B4 Mg1 [Pnma]; r²SCAN+rVV10; volume per atom 9 Å³ per atom [lab value: volume = 9.04 Å³/atom (diffraction)]